DFT-PBEsol predicts that monoclinic GeSi2C2Sn (010) (Cm, No. 8) (film 6.9 angstroms in thickness) has a mean distance to the nearest neighbour of 1.967 Å, a distance between the film's outermost nuclei of 6.287 Å and a shortest distance between two atoms of 1.784 Å.
DFT-PBEsol gives marcasite-type RuP2 (Pnnm, No. 58) a volume of 14.3 Å³ per atom. As measured, it has a volume of 14.42 Å³/atom (diffraction).
PET-OMAD-S (machine-learned potential) gives cubic CsI (110) (Fm-3m, No. 225) (film 5.4 angstroms in thickness) a surface energy of 0.12 J/m².
HSEsol predicts that neutral hydrogen at an interstitial site in hexagonal AlVC2 (P6_3mc, No. 186) (32-atom supercell) (remark: doubtful) has a computed widest gap near the Fermi level of 0.736 eV and a net spin moment of the cell of 1 μB.
PET-OMat-S (machine-learned potential) gives orthorhombic ordered WGe0.75Si1.25 (Amm2, No. 38) an energy of formation of -0.15 eV per atom.
vdW-DF-C09 predicts that a sheet of SbGaSe2Te (C2/m) (1 layer) has a cleavage energy of 0.45 J/m².
PET-MAD-S 1.6+D3(BJ) (machine-learned potential) gives monoclinic CsGeBr2Cl (010) (Cm, No. 8) (film 16.0 angstroms in thickness) a surface energy of 0.17 J/m².
DFT-PBEsol gives the (110) surface of rock-salt PbSe (Fm-3m) (17.5 Å film) an electron affinity of 4.06 eV. As measured, PbSe (Fm-3m) has an electron affinity of 4.2 eV.
DFT-PBEsol gives a neutral tin-on-selenium antisite (next to 2 Sn and 1 Zr) in a sheet of Sn2ZrPtS4Se4 (36-atom supercell) (remark: doubtful) a work function of 4.86 eV.
DFT-PBEsol predicts that cubic ReTe2 (001) (Pa-3, No. 205) (film 13.1 angstroms in thickness) (remark: doubtful: it includes the strain energy of another functional's geometry) has a surface energy of 0.63 J/m².
rVV10 gives tellurium-site bismuth (next to 3 Sc) in trigonal ScGe2SbTe5 (P3m1, No. 156) (on 1 of 20 sublattice sites) (remark: doubtful) a lattice constant c of 17.34 Å.
HSE06@PBE predicts that orthorhombic GaB2N3 (Imm2, No. 44) has a computed band gap of 4.23 eV.
HSE06@PBE gives tetragonal LaAgOS (100) (P4/nmm, No. 129) (film 8.1 angstroms in thickness) a computed smallest direct gap of 2.278 eV.
PET-OMat-S (machine-learned potential) predicts that orthorhombic ordered Ga0.5Al0.5As (100) (Pmn2_1, No. 31) (film 8.1 angstroms in thickness) has a surface energy of 0.56 J/m².
DFT-PBE predicts that rhombohedral RuCo3Si4 (R3, No. 146) (remark: doubtful) has a density of states within about 0.4 eV of the Fermi level of 0.514 states/eV per atom and a spin polarisation near the Fermi level of -23.15 %.
DFT-PBEsol predicts that Bi substituting for Mg in akimotoite (MgSiO3) (R-3) (1 in 8) (remark: doubtful) has a largest spin moment on one atom of 0.428 μB.
DFT-PBEsol predicts that tetragonal NiRu (110) (P4/mmm, No. 123) (film 10.9 angstroms in thickness) has a surface energy of 2.99 J/m².
DFT-PBE predicts that a neutral vacant silver site (site 1 of 2) in orthorhombic Ag3Sb (Pmmn, No. 59) (32-atom supercell) has a density of states within about 0.4 eV of the Fermi level of 0.261 states/eV per atom.
SevenNet-l3i5 (machine-learned potential) gives a neutral vacant scandium site in cubic Sc2MnSe4 (Fd-3m, No. 227) (28-atom supercell, referenced to the pure elements) a defect formation energy of 5.91 eV.
DFT-PBE gives monoclinic In2GaAlO6 (Cm, No. 8) a lattice constant a of 12.62 Å, a lattice constant b of 3.238 Å and a lattice constant c of 6.029 Å.
DFT-PBE predicts that a neutral vacant sulfur site in a sheet of SnS2 (36-atom supercell) (remark: doubtful) has an ionization potential of 5.86 eV.
PBE+D3(BJ) gives rhombohedral Sb2Te3 (R-3m, No. 166) a lattice constant a of 4.273 Å, a lattice constant c of 29.79 Å, a density of 6.622 g/cm³, a mean distance to the nearest neighbour of 3.035 Å and a mean distance from Sb to its 6 nearest neighbours of 3.078 Å. As measured, it has a = 4.269, c = 30.479 Å (powder, 300 K, XRD Rietveld refinement) and a density of 6.57 g/cm³.
DFT (LDA) gives sulfur-site arsenic (next to 1 Cd and 3 Zn) in trigonal CdZn2S3 (P3m1, No. 156) (x_As = 3.7%) (remark: doubtful) a net spin moment of the cell of 0.282 μB and a largest spin moment on one atom of 0.107 μB.
DFT (LDA) gives tetragonal Si2GeC (P-4m2, No. 115) a density of states within about 0.4 eV of the Fermi level of 0.167 states/eV per atom and a highest zone-centre vibration of the computed cell of 630.8 cm⁻¹.
DFT-PBEsol predicts that orthorhombic CoFe (100) (Cmmm, No. 65) (film 4.2 angstroms in thickness) has a work function of 4.06 eV.
DFT-PBE predicts that hexagonal CaNi2Si (10-10) (P6_3/mmc, No. 194) (film 6.8 angstroms in thickness) has a work function of 3.50 eV.
PET-OMat-S (machine-learned potential) predicts that hexagonal Co6MoSi6 (P6/mmm, No. 191) has a shear modulus (Hill average) of 135.5 GPa, a Young's modulus (Hill average) of 335.6 GPa, an elastic constant C11 of 361.6 GPa, an elastic constant C12 of 99.58 GPa, an elastic constant C13 of 134.4 GPa and an elastic constant C33 of 495.6 GPa.
PBEsol+D3(BJ)+SOC gives body-centered tetragonal In (001) (film 14.0 angstroms in thickness) a computed band gap of 0.00 eV. In experiments on bulk In (I4/mmm), the band gap is 0 eV (a metal, no gap).
PBEsol+D3(BJ) gives monoclinic ordered In0.75Ga0.25N (010) (Cm, No. 8) (film 5.2 angstroms in thickness) (remark: doubtful: it includes the strain energy of another functional's geometry) a surface energy of 1.87 J/m².
SCAN gives a two-dimensional crystal of InGa5S6 (remark: doubtful) an electron affinity of 3.81 eV.
PET-OMat-S+D3(BJ) (machine-learned potential) predicts that WMoO4 (Cm) has a shear modulus (Hill average) of 58.02 GPa, a Young's modulus (Hill average) of 146.6 GPa and a Poisson's ratio (Hill average) of 0.263.
DFT-PBE predicts that tetragonal Ca2Sb (100) (I4/mmm, No. 139) (film 7.1 angstroms in thickness) (remark: doubtful: it includes the strain energy of another functional's geometry) has a surface energy of 0.74 J/m².